Calculated properties

Formula, Symmetry, Case, Functional, Remark, Result, observed
O6Si2Sn, C222, "ε_biax = +3% in the (100) plane, all other strains zero", PBE, -, average nearest-neighbour interatomic distance 1.678 Å; shortest O nearest-neighbour distance 1.640 Å; maximum first-shell O–neighbour separation r_max 1.645 Å, -
LiNaNbO6Ta, R3, ε_biax = -1% in the (10-10) plane, PET-OMAD-S (machine-learned potential), -, average volume per atom 11.2 Å³/atom, -
Ge4O8WZr, P2/m, -, PET-MAD-S 1.6 (machine-learned potential), -, shear modulus (VRH average) 37.24 GPa; modulus of elasticity (Hill average) 91.42 GPa, -
Fe2KO3, C2/m, -, PBE+U, -, average volume per atom 16.7 Å³/atom, -
SiSn7, P3m1, ε_biax = +1.5% in the (10-10) plane, GFN1-xTB (tight binding), -, average volume per atom 33.0 Å³/atom, -
tetragonal BaTiO3, P4mm, -3% uniaxial strain along [001], GW (G₀W₀@LDA), -, calculated minimum direct energy gap 3.755 eV, "unstrained BaTiO3 (tetragonal, P4mm): smallest direct gap 3.05 eV (single crystal, 298 K, from k^2 extrapolation, optical absorption edge)"
Cd2SSe, P-4m2, -, PBEsol, without LO-TO splitting, maximum zone-center phonon frequency (no LO-TO splitting) 251 cm-1, -
O6Pb2SnTi, P4/mmm, ordered P4/mmm structure with 67% unlike-atom pairs, PBEsol, -, theoretical density 8.808 g/cc; average nearest-neighbour interatomic distance 2.139 Å, -
GaBiO4, P3121, +3% biaxial strain in the (0001) plane, r2SCAN, -, electron effective mass 0.45 mₑ, -
CoCu, P-6m2, -, PBEsol, -, density of states N(E) averaged over approximately EF ± 0.2 eV 1.038 states/eV per atom; Fermi velocity averaged over the Fermi surface 3.083 10⁵ m/s; degree of spin polarisation around EF -66.67 %; maximum site-projected spin moment 1.651 Bohr magnetons, -
Al3B5N8, P3m1, -, PBE+D3(BJ), -, unit cell dimension a 2.625 Å; unit-cell parameter c 26.68 Å; theoretical density 2.576 g/cc; average nearest-neighbour interatomic distance 1.632 Å, -
AgGaSeTe, -, 2D sheet, rSCAN, -, density of states N(E) averaged over approximately EF ± 0.2 eV 0.628 states/eV per atom, -
AgAl2Ni, P-6m2, -, LDA, -, average volume per atom 13.7 Å³/atom, -
Cu6Hg3As4S12, R3, "+3% uniaxial strain along [0001], other dimensions held", PBEsol, -, "strain-induced change in total energy 5.724 meV/atom; uniaxial stress (+ tensile, − compressive) 3.028 GPa", -
NiSi4Ti3, Pm, under an applied pressure of 5 GPa, PBEsol, -, density of states at the Fermi level 0.488 states/eV per atom, -
AgAuCu, I4mm, under an applied pressure of 16 GPa, r2SCAN, -, theoretical density 14.45 g/cc; average nearest-neighbour interatomic distance 2.611 Å; average nearest-neighbor distance at the 14-coordinate Au site 2.870 Å, -
Cl3P3Pb2Ti2, P-6m2, -, WC, doubtful: it includes the strain energy of another functional's geometry, formation energy from the elements -0.64 eV per atom, -
PdMg, R-3m, -, WC, doubtful, Fermi velocity averaged over the Fermi surface 8.766 10⁵ m/s, -
Si8Ti3Zr, Amm2, -, PBEsol, -, formation energy from the elements -0.67 eV per atom, -
Li6MgZn, P4/mmm, at the lattice parameters of MgAg6Zn, r2SCAN, -, average nearest-neighbour interatomic distance 2.798 Å; average nearest-neighbor distance at the 12-coordinate Li site 2.885 Å, -
fluorite-type Al2Au, -, -, LDA, -, density of states N(E) averaged over approximately EF ± 0.2 eV 0.297 states/eV per atom; Fermi velocity averaged over the Fermi surface 11.04 10⁵ m/s, -
A-type O3Y2, P-3m1, under an applied pressure of 2.5 GPa, GLLB-SC, -, electron effective mass 0.90 mₑ, -
CoNiO2, R-3m, ε_biax = -1.2% in the (0001) plane, PBEsol, -, density of states N(E) averaged over approximately EF ± 0.2 eV 0.549 states/eV per atom; Fermi velocity averaged over the Fermi surface 1.599 10⁵ m/s; degree of spin polarisation around EF -97.68 %; maximum site-projected spin moment 2.271 Bohr magnetons; strain-induced change in total energy 1.080 meV/atom; mean biaxial stress (tension positive) -2.229 GPa, -
CuSbSr, P63/mmc, under uniaxial strain of -1% in the [0001] direction, PBE, -, "density of states N(E) averaged over approximately EF ± 0.2 eV 0.060 states/eV per atom; strain-induced change in total energy 0.406 meV/atom; uniaxial stress (+ tensile, − compressive) -0.524 GPa", -
zinc-blende AlP, F-43m, -, PBE+D3(BJ), without LO-TO splitting, maximum zone-center phonon frequency (no LO-TO splitting) 447 cm-1, "zone-centre TO phonon 54.6 meV, or 440 cm⁻¹ (300 K)"
CNTiW, R3m, at the lattice parameters of TiNbCN, SCAN, -, density of states N(E) averaged over approximately EF ± 0.2 eV 0.332 states/eV per atom; Fermi velocity averaged over the Fermi surface 6.140 10⁵ m/s, -
CdS2Zn, P-4m2, ε_biax = -0.5% in the (110) plane, PBE, -, calculated band gap Eg 1.36 eV, -
AlSb, Cmcm, under uniaxial strain of -1.5% in the [010] direction, PET-OMat-S (machine-learned potential), -, average volume per atom 24.3 Å³/atom, unstrained AlSb (F-43m): volume 28.86 Å³/atom (diffraction)
WMoSe4, Pmmn, "-4.5% uniaxial strain along [001], other dimensions held", PBE+D3(BJ), without LO-TO splitting, maximum zone-center phonon frequency (no LO-TO splitting) 346 cm-1, -
NbSe8TiW2, P3m1, -, PBE+D3(BJ), -, density of states N(E) averaged over approximately EF ± 0.4 eV 0.346 states/eV per atom, -
Al8As4NSb3, P3m1, -, PBEsol, -, theoretical density 3.955 g/cc; average nearest-neighbour interatomic distance 2.411 Å; unit cell dimension a 4.035 Å; unit-cell parameter c 26.64 Å; mean first-shell distance at the Al site 2.476 Å, -
Ga2SSe, -, "2D sheet, biaxially strained in plane by +4%", HSE06@PBE, -, calculated minimum direct energy gap 2.085 eV, -